Calculated properties

r2SCAN gives the (100) surface plane of O4 Ti1 W1 (P21212) (slab thickness = 4.6 Å) an ionisation energy of 5.69 eV.
r2SCAN predicts that the Hf_Ta defect (14-fold site) in Mo3 Ta4 (I4/mmm) (substitution level 1/20) has an a-axis lattice constant of 3.230 Å, a lattice parameter c of 22.68 Å, an average nearest-neighbor distance at the 14-coordinate dopant site of 3.021 Å and an atomic volume change ΔΩ/Ω0 of 0.527 %.
vdW-DF-cx gives a neutral Al vacancy in Pt7Al (Fm-3m) (32-atom cell, Al-rich) (remark: doubtful: it includes the strain energy of another functional's geometry) a formation energy of 3.30 eV.
BEEF-vdW predicts that the Mn_Mg defect in Mg1 Sn2 (R32) (substitution level 1/8) (remark: doubtful: it includes the strain energy of another functional's geometry) has a substitution energy E_sub of 0.91 eV.
HSE06 gives a neutral In vacancy in In2TeSe (R-3m) (28-atom cell) a density of states within about 0.4 eV of the Fermi energy of 0.345 states/eV per atom.
TM gives a (100)-oriented film of Ir1 Ni1 Sb2 Sr1 (thickness t ≈ 11 Å (ordered-cell indices)) an E_vac − EF of 3.96 eV.
PBEsol predicts that the (101) surface of Zr5AlPb2 (I4/mcm) (12.3 Å film) has a density of states within about 0.2 eV of the Fermi energy of 1.060 states/eV per atom.
r2SCAN predicts that the (110) surface of Sc4Pd5Ag (P4/mmm) (7.0 Å film) has a density of states within about 0.2 eV of the Fermi energy of 0.584 states/eV per atom.
r2SCAN predicts that As1 Mn1 O1 Sc1 (P4/nmm) has an a-axis lattice constant of 3.808 Å and a lattice parameter c of 8.497 Å.
LDA gives Pt1 Rh2 Ru1 (P4mm) (remark: doubtful: it includes the strain energy of another functional's geometry) a ΔHf of 0.02 eV atom⁻¹.
MS-PBEl gives Sn substituting for Sb (next to 3 Pt) in Ba2PtCuSb2 (P-6m2) (1 in 8) a density of states within about 0.4 eV of the Fermi energy of 0.393 states/eV per atom.
rVV10 gives Zr3PTe14 (Cm) (middle pair) a computed energy separation between the highest filled and lowest empty states of 0.000 eV.
r2SCAN predicts that the neutral Cu_i defect in As4 Cd2 Si1 Sn1 (I-42m) (32-site supercell) has a density of states within about 0.4 eV of the Fermi energy of 0.131 states/eV per atom.
r2SCAN gives the (110) surface of Pt2Pd3Cu (P4/mmm) (3.9 Å film) (remark: doubtful) a density of states within about 0.2 eV of the Fermi energy of 1.383 states/eV per atom.
r2SCAN predicts that Ge1 Ni1 Sr2 (R3m) has a density of states within about 0.2 eV of the Fermi energy of 0.829 states/eV per atom and a mean Fermi velocity ⟨vF⟩ of 2.694 10⁵ m/s.
r2SCAN predicts that a neutral Se vacancy (site 2 of 3) in LaY4Se5 (R-3m) (30-atom cell, from the pure elements) has a formation energy of 4.28 eV.
LDA gives S substituting for Cl (site 2 of 2) in RbYIn2Cl6 (R3) (1 in 24) a total magnetic moment per cell of 0.981 μB and a largest atomic spin magnetic moment of 0.353 μB.
PBEsol gives Ag1 As1 Li2 S1 Se3 (Cm) a ΔHf of -0.49 eV atom⁻¹.
r2SCAN gives the Pb_Bi defect (site 2 of 2) in Bi1 O3 Sr1 (C2/c) (substitution level 1/8) a substitution energy E_sub of 0.55 eV.
r2SCAN gives the Bi_Cu defect in Cu1 Ni2 O6 Te1 (R3) (substitution level 1/4) (remark: doubtful) a spin polarization near the Fermi level of -94.32 %.
LDA gives Ru4 V5 W1 (P4/mmm) a density of states within about 0.2 eV of the Fermi energy of 1.220 states/eV per atom.
HSE06 gives the (10-10) surface plane of kotulskite (PdTe) (P63/mmc) (slab thickness = 14.4 Å) a density of states within about 0.2 eV of the Fermi energy of 0.331 states/eV per atom.
r2SCAN gives the (100) surface of V6Mo (C2/m) (4.4 Å film) a density of states within about 0.2 eV of the Fermi energy of 1.150 states/eV per atom.
HSE06 predicts that the Ga_Si defect in Rh1 Si1 V6 (Pm-3) (substitution level 1/4) has a substitution energy E_sub of 0.90 eV.
r2SCAN gives Au2 Cu3 La2 Pt1 (Cm) an average nearest-neighbor distance around Cu (CN = 5) of 2.637 Å and an average nearest-neighbor distance around Pt (CN = 5) of 2.784 Å.
r2SCAN+D3(BJ) predicts that the As_Te defect (site 2 of 2) in Te2 Zr1 (P63mc) (substitution level 1/16) has a substitution energy E_sub of 0.89 eV.
r2SCAN+D3(BJ) predicts that V substituting for Te (site 1 of 3) in α-As2Te3 (C2/m) (5.56% V) (remark: doubtful: the moment doesn't fit the electron count, so bands are partly filled on this k-mesh) has a total magnetic moment per cell of 3.496 μB and a largest atomic spin magnetic moment of 2.492 μB.
PBEsol predicts that Sc7Co2Se2 (Imm2) has a density of states within about 0.4 eV of the Fermi energy of 0.866 states/eV per atom, an arithmetic mean of the Voigt and Reuss shear moduli of 42.76 GPa, a VRH Young's modulus of 110.6 GPa, a Poisson's ratio (Hill) of 0.293, a longitudinal acoustic velocity (polycrystalline average) of 5.547 km/s and a vt (polycrystal) of 3.000 km/s.
In experiments on Ta2O5 (Amm2), the band gap is 4.0 eV (powder, diffuse reflectance). TASK gives B-Ta2O5 a computed largest energy gap near the Fermi level of 4.234 eV and a computed energy separation between the highest filled and lowest empty states of 4.234 eV.
PBEsol predicts that the (10-11) surface of V7Fe6 (R-3m) (11.9 Å film) (remark: doubtful) has an E_vac − EF of 4.30 eV.
LDA gives the (0001) surface plane of Mo3 Nb4 V2 (P-3m1) (slab thickness = 16.3 Å) (remark: doubtful: it includes the strain energy of another functional's geometry) a surface energy of 3.36 J/m2.
PET-OMat-S (machine-learned potential) gives the neutral Ni_Al defect in Al1 Mg1 Ni2 (Fm-3m) (32-site supercell, all Δμ = 0 relative to the elemental phases) a formation energy of 1.56 eV.